Calculated properties

LiBiTe2O8 (C2/c) by r2SCAN => volume 12 Å³ per atom
orthorhombic Fe$_{8}$K$_{2}$CsTe$_{8}$ (Immm, #71) by r2SCAN => volume 29 Å³ per atom
Pr5W10Si10C3 (Cmmm) by r2SCAN => volume 17 Å³ per atom
M'-TaYO$_{4}$ by r2SCAN => volume 12 Å³ per atom [expt.: volume = 12.22 Å³/atom (diffraction)]
hexagonal AlInS$_{3}$ (P6$_{1}$, #169) by r2SCAN => volume 24 Å³ per atom
rhombohedral Mo$_{6}$ScDy$_{7}$O$_{30}$ (R$\bar{3}$, #148), spin polarisation off by r2SCAN+U => volume 12 Å³ per atom
tetragonal CuRbGeS$_{3}$ (P4cc, #103) by HSE06 => volume 27 Å³ per atom
monoclinic Pb$_{4}$CaTe$_{5}$ (C2/m, #12) by r2SCAN+rVV10 => volume 34 Å³ per atom
BaCa4Se5 (R-3m) by r2SCAN => volume 28 Å³ per atom
trigonal Mo$_{2}$ScLuC$_{4}$ (P$\bar{3}$m1, #164) by r2SCAN => volume 11 Å³ per atom
Sr2BiI (Fd-3m) by r2SCAN+rVV10 => volume 40 Å³ per atom
TlCu2SbS4 (C2221) by HSE06 => volume 22 Å³ per atom
orthorhombic MnSi$_{6}$C$_{5}$N$_{2}$ (Cmc2$_{1}$, #36) by r2SCAN => volume 10 Å³ per atom
rhombohedral Th$_{4}$C$_{3}$Sb (R$\bar{3}$m, #166) by r2SCAN => volume 22 Å³ per atom
orthorhombic AlS (Pnma, #62) by r2SCAN => volume 23 Å³ per atom
tetragonal Mn$_{4}$NiN$_{5}$ (I4/mmm, #139) by r2SCAN => volume 9 Å³ per atom
tetragonal PdFe (I4$_{1}$/amd, #141) by r2SCAN => volume 14 Å³ per atom
tetragonal VCa$_{3}$O$_{4}$ (I4/mmm, #139) by r2SCAN+U => volume 13 Å³ per atom
rhombohedral Ti$_{5}$Ge$_{2}$N$_{8}$ (R$\bar{3}$m, #166) by r2SCAN => volume 10 Å³ per atom
tetragonal MoZr$_{2}$N$_{2}$ (I4/mmm, #139) by PBEsol => volume 13 Å³ per atom
rhombohedral SiAs (R3m, #160) by r2SCAN+D4 => volume 23 Å³ per atom
tetragonal InAuZn$_{2}$Te$_{4}$ (I$\bar{4}$2m, #121) by r2SCAN => volume 31 Å³ per atom
trigonal Nd$_{2}$CaNS$_{2}$ (P$\bar{3}$m1, #164) by r2SCAN => volume 21 Å³ per atom
monoclinic Ti$_{2}$O$_{3}$F$_{2}$ (C2, #5) by r2SCAN => volume 11 Å³ per atom
hexagonal TaTi$_{2}$ (P6/mmm, #191) by r2SCAN+rVV10 => volume 18 Å³ per atom
tetragonal TcF$_{4}$ (I4/mmm, #139) by optB86b-vdW => volume 12 Å³ per atom
CsAu4 (Fmmm) by rev-vdW-DF2 => volume 33 Å³ per atom
tetragonal ZrSrSb (P4/nmm, #129) by r2SCAN => volume 30 Å³ per atom
triclinic NiNbCaLi$_{2}$Na$_{3}$As$_{4}$ (P1, #1) by r2SCAN+rVV10 => volume 20 Å³ per atom
monoclinic ScGeTe$_{3}$ (P2$_{1}$/m, #11) by r2SCAN+D4 => volume 30 Å³ per atom
orthorhombic PtMgCaO$_{4}$ (Pnma, #62) by r2SCAN => volume 11 Å³ per atom
tetragonal Zn$_{2}$Pd$_{5}$ (I4/mmm, #139) by LDA => volume 14 Å³ per atom